PBE+U predicts that Pb3Fe2CrO8 (space group P21) has an a-axis lattice constant of 5.713 angstrom, a cell length b of 5.692 angstrom, a unit cell dimension c of 11.85 angstrom and a β (conventional cell) of 90.30 degrees. PBE gives CaCdCo4O8 (space group F-43m) (at 10 GPa) an a-axis lattice constant of 8.314 angstrom, a crystal density of 5.966 g cm⁻³, a ⟨d_NN⟩ of 1.942 angstrom, a min. Cd–1NN distance of 2.102 angstrom, a distance from Cd to its farthest first-shell neighbor of 2.102 angstrom and a relative volume variation of -4.951 %. PBE predicts that ordered Sc0.5Al0.5N (space group P4/mmm) (at 9 GPa) has an a-axis lattice constant of 3.024 angstrom, a unit cell dimension c of 4.294 angstrom, a crystal density of 4.228 g cm⁻³, a ⟨d_NN⟩ of 2.138 angstrom and a shortest Al–X distance (X any atom) of 2.138 angstrom. r2SCAN gives a 2D form of In5GaSe6 an a-axis lattice constant of 3.987 angstrom, a cell length b of 20.75 angstrom, a ⟨d_NN⟩ of 2.600 angstrom, a thickness t measured between outermost atomic centres of 5.413 angstrom, a min. Se–1NN distance of 2.465 angstrom and a distance from Se to its farthest first-shell neighbor of 2.670 angstrom. PBE+U gives K3NdV2O8 (space group P21/m) an a-axis lattice constant of 7.684 angstrom, a cell length b of 6.070 angstrom, a unit cell dimension c of 10.05 angstrom and a β (conventional cell) of 90.90 degrees. Experiment gives it a = 7.552, b = 5.917, c = 9.913 Å (single crystal, 301 K, single-crystal X-ray diffraction, on the paper's own axes). PBE predicts that Ba2CuTlO5 (space group P4/mmm) (+3% biaxial strain in the (001) plane) has an a-axis lattice constant of 3.955 angstrom, a unit cell dimension c of 9.498 angstrom, a crystal density of 6.959 g cm⁻³, a ⟨d_NN⟩ of 2.246 angstrom, a min. Ba–1NN distance of 2.691 angstrom and a distance from Ba to its farthest first-shell neighbor of 2.865 angstrom. Experiment gives unstrained Ba2CuTlO5 (1021, tetragonal, P4/mmm) a = 3.869, c = 9.694 Å (ceramic, 298 K, powder x-ray diffraction). PBEsol gives GeSi2N4 (space group P21/m) (+0.8% uniaxial strain along [010]) an a-axis lattice constant of 7.729 angstrom, a cell length b of 2.989 angstrom, a unit cell dimension c of 7.759 angstrom, a crystal density of 3.940 g cm⁻³, a ⟨d_NN⟩ of 1.750 angstrom and a min. N–1NN distance of 1.732 angstrom. PBE predicts that Pt3Zn3AlSn (space group Amm2) has an a-axis lattice constant of 4.225 angstrom, a cell length b of 7.321 angstrom, a unit cell dimension c of 8.269 angstrom, a crystal density of 12.04 g cm⁻³ and a ⟨d_NN⟩ of 2.621 angstrom. PBE+U gives Ba4La2Ni6O13 (space group Fmmm) an a-axis lattice constant of 7.969 angstrom, a cell length b of 8.241 angstrom and a unit cell dimension c of 23.12 angstrom. PBE predicts that Fe3SnSi (space group R3m) (-1% biaxial strain in the (0001) plane) has an a-axis lattice constant of 5.074 angstrom, a unit cell dimension c of 19.07 angstrom, a crystal density of 7.363 g cm⁻³, a ⟨d_NN⟩ of 2.469 angstrom, a min. Si–1NN distance of 2.453 angstrom and a distance from Si to its farthest first-shell neighbor of 2.544 angstrom. rev-vdW-DF2 gives MoReSe4 (space group P-6m2) (at 3 GPa) an a-axis lattice constant of 3.250 angstrom, a unit cell dimension c of 12.53 angstrom, a crystal density of 8.661 g cm⁻³, a ⟨d_NN⟩ of 2.528 angstrom, a min. Se–1NN distance of 2.527 angstrom and a distance from Se to its farthest first-shell neighbor of 2.530 angstrom. PBEsol gives AgAl3 (space group I4/mmm) an a-axis lattice constant of 4.038 angstrom, a unit cell dimension c of 8.067 angstrom, a crystal density of 4.767 g cm⁻³ and a ⟨d_NN⟩ of 2.854 angstrom. PBE gives LiNbO3-type MgSiO3 (+3% uniaxial strain along [0001]) an a-axis lattice constant of 4.856 angstrom, a unit cell dimension c of 12.95 angstrom, a crystal density of 3.784 g cm⁻³, a ⟨d_NN⟩ of 1.819 angstrom, a min. Mg–1NN distance of 2.019 angstrom and a distance from Mg to its farthest first-shell neighbor of 2.123 angstrom. Experiment gives unstrained MgSiO3 (enstatite, Pbca) a density of 3.21 g/cm³ (theoretical density). PBEsol gives orthorhombic NbPO5 (space group Pnma) an a-axis lattice constant of 11.35 angstrom, a cell length b of 5.378 angstrom, a unit cell dimension c of 6.732 angstrom, a crystal density of 3.295 g cm⁻³, a ⟨d_NN⟩ of 1.637 angstrom and a shortest Nb–X distance (X any atom) of 1.894 angstrom. In the lab, it shows a = 11.304, b = 5.316, c = 6.64 Å (diffraction, on the paper's own axes). PBEsol gives InNbO4 (space group P-4m2) (at 2 GPa) an a-axis lattice constant of 3.493 angstrom, a unit cell dimension c of 5.402 angstrom, a crystal density of 6.847 g cm⁻³ and a ⟨d_NN⟩ of 2.012 angstrom. rVV10 gives Ge2Ga2O5 (space group P-3m1) an a-axis lattice constant of 3.145 angstrom, a unit cell dimension c of 12.82 angstrom, a crystal density of 5.514 g cm⁻³ and a ⟨d_NN⟩ of 2.157 angstrom. PBE predicts that NdFeAuSi3 (space group P-6m2) has an a-axis lattice constant of 5.363 angstrom, a unit cell dimension c of 3.976 angstrom, a crystal density of 8.071 g cm⁻³ and a ⟨d_NN⟩ of 2.580 angstrom. PBE predicts that Zr2SnPtS8 (space group C2/m) (+2.4% biaxial strain in the (100) plane) has an a-axis lattice constant of 12.17 angstrom, a cell length b of 7.547 angstrom, a unit cell dimension c of 7.521 angstrom, a crystal density of 4.376 g cm⁻³, a ⟨d_NN⟩ of 2.497 angstrom and a min. Sn–1NN distance of 2.596 angstrom. PBE predicts that TaW4CN4 (space group P-6m2) (+1% biaxial strain in the (0001) plane) has an a-axis lattice constant of 2.934 angstrom, a unit cell dimension c of 14.30 angstrom, a crystal density of 15.33 g cm⁻³, a ⟨d_NN⟩ of 2.208 angstrom, a min. Ta–1NN distance of 2.234 angstrom and a distance from Ta to its farthest first-shell neighbor of 2.234 angstrom. PBE predicts that ordered Al0.75Ga0.25As (space group P-43m) has an a-axis lattice constant of 5.743 angstrom, a crystal density of 3.947 g cm⁻³, a ⟨d_NN⟩ of 2.485 angstrom, a min. Ga–1NN distance of 2.500 angstrom and a distance from Ga to its farthest first-shell neighbor of 2.500 angstrom. PBEsol predicts that ordered W0.5Mo0.5O3 (space group P4/n) (+2.4% biaxial strain in the (001) plane) has an a-axis lattice constant of 5.312 angstrom, a unit cell dimension c of 7.942 angstrom, a crystal density of 5.568 g cm⁻³, a ⟨d_NN⟩ of 1.810 angstrom, a min. O–1NN distance of 1.715 angstrom and a distance from O to its farthest first-shell neighbor of 1.904 angstrom. PBE predicts that TaSbO5 (space group I4mm) has an a-axis lattice constant of 5.337 angstrom, a unit cell dimension c of 9.314 angstrom, a crystal density of 4.790 g cm⁻³, a ⟨d_NN⟩ of 1.915 angstrom, a min. Ta–1NN distance of 1.868 angstrom and a distance from Ta to its farthest first-shell neighbor of 1.934 angstrom. PBE predicts that Mn2AlSb (space group P21) has an a-axis lattice constant of 4.939 angstrom, a cell length b of 4.990 angstrom, a unit cell dimension c of 4.943 angstrom, a crystal density of 7.050 g cm⁻³, a ⟨d_NN⟩ of 2.535 angstrom and a β (conventional cell) of 90.61 degrees. PBE+U predicts that Li2V3TeO8 (space group P63mc) has an a-axis lattice constant of 5.962 angstrom and a unit cell dimension c of 10.19 angstrom. PBE+U gives K2CoF5 (space group C2/m) an a-axis lattice constant of 13.00 angstrom, a cell length b of 5.864 angstrom, a unit cell dimension c of 7.370 angstrom and a β (conventional cell) of 117.1 degrees. PBEsol gives ScInGa2O6 (space group Cm) (+3% biaxial strain in the (001) plane) an a-axis lattice constant of 13.17 angstrom, a cell length b of 3.314 angstrom, a unit cell dimension c of 5.933 angstrom, a crystal density of 5.254 g cm⁻³, a ⟨d_NN⟩ of 1.935 angstrom and a min. O–1NN distance of 1.858 angstrom. PBE+D3(BJ) gives SbScSe2Te (space group R3m) an a-axis lattice constant of 3.983 angstrom, a unit cell dimension c of 28.62 angstrom, a crystal density of 5.728 g cm⁻³ and a ⟨d_NN⟩ of 2.790 angstrom. PBEsol gives Ca3Ag3PAs2 (space group P-6) an a-axis lattice constant of 7.037 angstrom, a unit cell dimension c of 4.218 angstrom, a crystal density of 5.735 g cm⁻³, a ⟨d_NN⟩ of 2.752 angstrom, a min. Ca–1NN distance of 2.927 angstrom and a distance from Ca to its farthest first-shell neighbor of 3.698 angstrom. r2SCAN gives ordered Mg0.25Hg0.25Zn0.5S (space group P3m1) (P3m1 order with 40% unlike pairs) an a-axis lattice constant of 3.937 angstrom, a unit cell dimension c of 13.01 angstrom, a crystal density of 4.599 g cm⁻³ and a ⟨d_NN⟩ of 2.378 angstrom. r2SCAN predicts that Ba2YInSe5 (space group Cmc21) (+0.5% biaxial strain in the (001) plane) has an a-axis lattice constant of 4.309 angstrom, a cell length b of 19.09 angstrom, a unit cell dimension c of 13.36 angstrom, a crystal density of 5.275 g cm⁻³, a ⟨d_NN⟩ of 2.814 angstrom and a min. Ba–1NN distance of 3.275 angstrom. In experiments on Ba2YInSe5 (Cmc21), a = 4.252, b = 18.74, c = 13.271 Å (153 K, diffraction, on the paper's own axes). PBE predicts that Nb2CN (space group Imma) (+1% uniaxial strain along [100]) has an a-axis lattice constant of 4.473 angstrom, a cell length b of 4.430 angstrom, a unit cell dimension c of 17.93 angstrom, a crystal density of 7.921 g cm⁻³, a ⟨d_NN⟩ of 2.194 angstrom and a min. C–1NN distance of 2.170 angstrom. PBEsol gives Ga7P3Sb4 (space group R3m) (-1% uniaxial strain along [0001]) an a-axis lattice constant of 4.131 angstrom, a unit cell dimension c of 70.07 angstrom, a crystal density of 5.138 g cm⁻³, a ⟨d_NN⟩ of 2.461 angstrom, a min. Sb–1NN distance of 2.571 angstrom and a distance from Sb to its farthest first-shell neighbor of 2.637 angstrom.